Computed values

Calculations on Ca2CuO2Br2 [I4/mmm] with r²SCAN+U+rVV10 yield a volume of 18.2 A^3/atom. In experiments on Ca2CuO2Br2 (I4/mmm), the volume is 18.52 Å³/atom (diffraction).